Calculated properties

Formula  Space group  Case  Method  Cell volume per atom [Å³ per atom]  expt.
Sb₂Te₃  R3̄m, #166  at 4.5 GPa  DFT-LDA  28.9  Sb2Te3 (R-3m) at ambient pressure: volume = 31.97 Å³/atom (302 K, diffraction)
Be2Mo  Fd-3m  at 9 GPa  r²SCAN  10.0  -
Ba3Ti4V2O15  C2  -  PBE+U  13.2  -
orthorhombic GeSe  -  -0.8% biaxial strain in the (100) plane  rev-vdW-DF2  23.1  unstrained GeSe (Pnma): volume = 22.91 Å³/atom (diffraction)